CaPdGa2Ge (I4mm, tetragonal); PET-OMat-S (machine-learned potential); lowest optical phonon at the zone centre (negative if imaginary): 84.48 cm⁻¹
Li3SO4F (P-43m); HSE06; highest zone-centre vibration of the computed cell: 1165 cm⁻¹
CdZn2HgSeTe3 (Cm, monoclinic), (001) biaxial strain, ε_∥ = +2%, ε_⊥ = 0; r2SCAN; energy relative to the unstrained cell: 7.226 meV/atom; mean in-plane stress, positive in tension: 1.832 GPa
hexagonal GaS, -2.25% strain along the [0001] axis, no transverse cell relaxation; rev-vdW-DF2; calculated band gap: 1.23 eV; vs measured: unstrained GaS (beta polytype, hexagonal, P63/mmc): band gap 2.53 eV (300 K, photomodulated reflectance)
MnVCo6Si4 (C2/m), on the lattice of MnVCo6Ga4; r2SCAN (remark: without LO-TO splitting); highest zone-center phonon: 327 cm⁻¹
Ge2SiC (P-4m2, tetragonal), pressure: 12 GPa; SOGGA11; density of states within about 0.2 eV of the Fermi level: 0.098 states/eV per atom
AgNi4Sn (F-43m, cubic); PET-OMat-S (machine-learned potential); volume: 13.5 Å³ per atom
Cu2CdPbS2Se2 (C2, monoclinic); PET-OMAD-S (machine-learned potential); lowest optical phonon at the zone centre (negative if imaginary): 48.81 cm⁻¹
Ca2Cu3Sn (R-3m, rhombohedral); SevenNet-l3i5 (machine-learned potential) (remark: without LO-TO splitting); highest zone-center phonon: 184 cm⁻¹
TiCo4Ga (F-43m, cubic); PBEsol+SOC; magnetic moment: 0.55 μB per atom
BaSbAs (P21/m, monoclinic); r2SCAN; formation energy: -0.95 eV per atom
V2NiSi2 (P4/mbm, tetragonal); r2SCAN-L; density of states within about 0.2 eV of the Fermi level: 0.897 states/eV per atom
Mg5Pd (P4/mmm, tetragonal); SCAN; volume: 20.0 Å³ per atom
InB3N4 (P-43m, cubic); PBEsol; bulk modulus: 278 GPa
FrCs3Pt2H4 (Amm2, orthorhombic); r2SCAN; electron effective mass: 0.65 electron masses
Pb2SnSeS2 (C2/c); PBEsol; lattice constant a: 7.247 Å; lattice constant b: 12.58 Å; lattice constant c: 7.252 Å; density: 7.210 g/cm³; mean distance to the nearest neighbour: 2.912 Å; β of the conventional cell: 109.6 °